Simulation summary

hexagonal lanthanum chloride, +3.6% biaxial strain in the (0001) plane; HSE06@PBE; calculated energy band gap: 6.30 eV; vs expt.: unstrained LaCl3 (P63/m): band gap 7.0 eV
carbon dioxide (space group R32, no. 155); r2SCAN+D3(BJ); calculated energy band gap: 6.49 eV
tetragonal Pb2CsCl5 (space group I4/mcm, no. 140), at 1 GPa; DFT-PBE; calculated energy band gap: 3.72 eV; vs expt.: Pb2CsCl5 (I4/mcm) at ambient pressure: optical gap 4.46 eV (powder, diffuse reflectance onset)
Pb3GeSi2N8 (space group Pm, no. 6), on the lattice of Sn3GeSi2N8; RPBE; calculated energy band gap: 0.17 eV
Na4SeSO8 (space group F222, no. 22), -2.4% uniaxial strain along [100]; r2SCAN+D3(BJ); calculated energy band gap: 4.77 eV
BiCuMg (space group F-43m, no. 216), on the lattice of MgNiBi; optB86b-vdW; calculated energy band gap: 0.00 eV
Os2ThB2 (space group Fddd, no. 70), +1% biaxial strain in the (010) plane; DFT (r2SCAN); calculated energy band gap: 0.00 eV
AlGaO3 (space group R3c, no. 161); HSE06@PBE; calculated energy band gap: 5.68 eV; vs expt.: AlGaO3 (alloy, R-3c): band gap 6.45 eV (film, XPS energy-loss onset)
PtPdGe2 (space group Pmn21), at 5 GPa; optB88-vdW; calculated energy band gap: 0.00 eV
KCdI3 (space group Pm-3m), at 2 GPa; DFT (r2SCAN); calculated energy band gap: 0.26 eV
Cs3As5O9 (space group P31m, no. 157); hybrid DFT (HSE06); calculated energy band gap: 4.31 eV
MnCu3 (space group Cmmm), -1.5% uniaxial strain along [010]; DFT-PBE (remark: not the ground state); calculated energy band gap: 0.00 eV
Cr2CuS2Te2 (space group Cm, no. 8); DFT-PBEsol; calculated energy band gap: 0.00 eV
germanium selenide, 2D form, +1.6% biaxial strain in its plane; DFT-PBE; calculated energy band gap: 1.05 eV
MoW2Se9 (space group Cmmm); DFT-PBEsol; calculated energy band gap: 0.00 eV
Ir6YCeB4 (space group P6/mmm, no. 191); DFT-PBEsol; calculated energy band gap: 0.00 eV
PtSnTe4 (space group P3m1, no. 156); PBE+D3(BJ); calculated energy band gap: 0.00 eV
rhombohedral Sb (space group R-3m), +2% uniaxial strain along [11-20]; DFT-PBEsol; calculated energy band gap: 0.00 eV; vs expt.: unstrained Sb (amorphous): band gap 0.1 eV
InScN2 (space group R-3m, no. 166), +1% biaxial strain in the (10-10) plane; DFT-PBE; calculated energy band gap: 1.65 eV
Al2GaInO6 (space group R3, no. 146); GW (G0W0 from PBE); calculated energy band gap: 4.80 eV
Ga6N3P2As (space group P3m1, no. 156), +2.4% biaxial strain in the (0001) plane; revTPSS; calculated energy band gap: 0.00 eV
Hf3SiO8 (space group Cmmm, no. 65); GW (G0W0 from PBEsol); calculated energy band gap: 4.53 eV
ScGa2InN4 (space group P3m1, no. 156), +1% uniaxial strain along [0001]; HSEsol; calculated energy band gap: 2.16 eV
ZrAl2MgO6 (space group I-42m, no. 121), at 5 GPa; HSE06@PBE; calculated energy band gap: 4.64 eV
SnCdBr6 (space group R3, no. 146); PBE0@PBE; calculated energy band gap: 3.59 eV
Al2GaInN4 (space group P-42m, no. 111); WC; calculated energy band gap: 1.84 eV
Zr2HfLa4O12 (space group R-3, no. 148), +1% uniaxial strain along [11-20]; DFT-PBE; calculated energy band gap: 4.00 eV
In (space group Cmce); DFT-PBEsol; calculated energy band gap: 0.00 eV; vs expt.: In (I4/mmm): band gap 0 eV (a metal, no gap)
NbZrN2 (space group P4/mmm, no. 123), +2.4% biaxial strain in the (001) plane; DFT (r2SCAN); calculated energy band gap: 0.00 eV
WTiGe (space group P-62m, no. 189), at 3 GPa; LDA (VWN); calculated energy band gap: 0.00 eV
Ge2SeTe (space group Pmn21), +2.25% shear strain between [001] and [010]; HSE06@PBE; calculated energy band gap: 0.76 eV
InNa3 (space group I4/mmm, no. 139), at 4 GPa; DFT-PBEsol; calculated energy band gap: 0.00 eV